DFT results

NaBSe2 (space group I-42d) by M08-HX -> calculated smallest direct gap 5.393 eV
cubic InCo4BaO7 (space group F-43m) by GGA-PBEsol -> magnetic moment per atom 1.0 μB/atom
Mo2InGaO8 (space group Imm2), at 2.5 GPa by LAK -> magnetic moment per atom 0.2 μB/atom
orthorhombic Sr3As2 (space group Fdd2) by PET-OMat-S (machine-learned potential) -> lowest optical phonon frequency at Γ (imaginary shown as negative) 61.49 cm⁻¹
SnBiSe3 (space group R-3), -0.8% biaxial strain in the (0001) plane by rev-vdW-DF2 -> ΔE vs. the undeformed cell 0.897 meV atom⁻¹, average in-plane stress (tensile positive) -0.592 GPa
rhombohedral Al2MgGeO6 (space group R-3) by DD-RSH-CAM -> calculated bandgap 8.8 eV
tetragonal Ga3Fe (space group P4_2/mnm), +1.5% [100] uniaxial strain by rSCAN -> calculated bandgap 0.5 eV
hexagonal PuSb (space group P6_3/mmc) by DFT-LDA -> magnetic moment per atom 2.5 μB/atom; vs lab value: PuSb (Fm-3m): net moment 0.335 μB/atom (by magnetisation measurements)
orthorhombic MgCu2Cl4 (space group Aem2) by PBEsol0 (remark: doubtful: it includes the strain energy of another functional's geometry) -> ΔE vs. I-42m order 21.94 meV atom⁻¹
NbNi2 (space group I4/mmm) by PET-OMat-S (machine-learned potential) -> bulk modulus 192 GPa
tetragonal Ga3Mn2 (space group P4/m), FM spin arrangement by r2SCAN meta-GGA -> DOS within ~0.4 eV of EF 0.446 states/eV per atom, spin polarisation in the vicinity of the Fermi level -15.63 %, maximum local spin moment 3.312 Bohr magnetons
corundum-type V2O3 (space group R-3c), +0.5% (11-20) biaxial strain by GGA-PBEsol -> magnetic moment per atom 0.4 μB/atom